Simulation summary

Task: estimate the r2SCANh result for Nd4CdS5F4 (P4/nmm).
Answer: atomic volume 18 Å^3/atom

Q: What does r2SCAN+rVV10 give for ordered Cs0.5Na1.5U2MoO10 (P-1)?
A: The atomic volume is 16 Å^3/atom.

Task: estimate the DFT-r2SCAN result for ZnWO4 (P2/c).
Answer: atomic volume 11 Å^3/atom
Experiment gives it a volume of 11.03 Å³/atom (diffraction).

Q: What does DFT-r2SCAN give for TaWB2 (Amm2)?
A: The atomic volume is 11 Å^3/atom.

Q: What does DFT-r2SCAN give for AgMg2InTe4 (P21/m)?
A: The atomic volume is 30 Å^3/atom.

Q: What does DFT-PBE give for NaBaBN2 (Cmcm)?
A: The atomic volume is 18 Å^3/atom.

Q: What does DFT-r2SCAN give for YPaRu2 (Fm-3m)?
A: The atomic volume is 20 Å^3/atom.

Q: What does DFT-PBE give for SrLu4Rh5 (P4/mmm)?
A: The atomic volume is 20 Å^3/atom.